Within r2SCAN+D3(BJ), a sheet of BiSbSe$_{3}$ (-2% uniaxial strain along a shortest lattice vector) is found to have a calculated smallest direct gap of 1.276 eV. ZrGeO$_{4}$ (P$\bar{4}$m2) was studied in DFT (PBE), where its calculated smallest direct gap equals 1.114 eV. Within hybrid DFT (HSE06), BiAlO3 (R3c) (on the lattice of BiRuO3) is found to have a calculated smallest direct gap of 3.863 eV. Within DFT (PBE), Y$_{2}$HfSiO$_{7}$ (Cm) (+0.5% uniaxial strain along [001]) is found to have a calculated smallest direct gap of 5.056 eV. Within DFT (LDA), Nb$_{2}$O$_{5}$ (Pmmn) (+2.25% biaxial strain in the (010) plane, other dimensions held) is found to have a calculated smallest direct gap of 2.834 eV. As measured, unstrained Nb2O5 (orthorhombic T-phase, Pbam) has a band gap of 3.42 eV (powder, UV-vis spectroscopy). Sn2GeSiO8 (Pmmm) (-0.8% uniaxial strain along [100]) was studied in DFT (PBE), where its calculated smallest direct gap equals 0.998 eV. Within DFT (LDA), YSc$_{2}$Al$_{3}$N$_{6}$ (C2/m) (+2% biaxial strain in the (001) plane) is found to have a calculated smallest direct gap of 1.743 eV. cubic CsPbBr$_{3}$ (+1.5% biaxial strain in the (001) plane, other dimensions held) was studied in HSE06@PBE, where its calculated smallest direct gap equals 1.993 eV. Within GW (G0W0@PBE), HgAs2O6 (P-31m) (+2.25% biaxial strain in the (0001) plane) is found to have a calculated smallest direct gap of 2.508 eV. Within GW (G0W0@PBEsol), In$_{3}$GaSe$_{3}$S (P3m1) (-1.6% biaxial strain in the (0001) plane) is found to have a calculated smallest direct gap of 1.357 eV. Within PBE0@PBE, a sheet of GaSBr (+0.5% biaxial strain in its plane) is found to have a calculated smallest direct gap of 3.175 eV. Mg$_{2}$HfO$_{4}$ (Imma) was studied in PBE0, where its calculated smallest direct gap equals 6.712 eV. Au$_{6}$CdZrSe$_{6}$ (R3) was studied in DFT (PBEsol), where its calculated smallest direct gap equals 0.622 eV. Within HSE06@PBE, Ga$_{5}$AlN$_{6}$ (R3) is found to have a calculated smallest direct gap of 3.563 eV. MgZn$_{3}$Cd$_{2}$O$_{6}$ (Cm) (-1% biaxial strain in the (100) plane) was studied in r2SCAN+D3(BJ), where its calculated smallest direct gap equals 0.955 eV. KNaGa$_{2}$Te$_{4}$ (I422) was studied in DFT (PBEsol), where its calculated smallest direct gap equals 0.520 eV.